DFT results

crystal	space group	lab value	functional	volume [Å³/atom]
CdSe2O5	C2/c	volume 14.89 Å³/atom (298 K, diffraction)	DFT (r2SCAN)	15.2
ZrSn2	Fddd	-	r2SCAN+rVV10	22.5
CdCsSbSe3	Cc	-	r2SCAN+rVV10	32.4
bismuth selenide bromide	Pnma	-	r2SCAN+D4	30.3
GeSbTe3	R-3	-	r2SCAN+D4	33.1
RbHClF	Pmc21	-	DFT (r2SCAN)	21.3
Pt4B	Pmma	-	DFT (r2SCAN)	14.5
ZnBaB2O5	C2	-	DFT (r2SCAN)	13.2
HgAs2O6	P-31m	volume 11.28 Å³/atom (293 K, diffraction)	hybrid DFT (HSE06)	11.4
CoZrTa3Se4	Pbam	-	DFT (r2SCAN)	23.9
Ca3AsCl3	Pm-3m	-	DFT (r2SCAN)	27.1
calcium bromide chloride	Pnma	-	r2SCAN+rVV10	27.4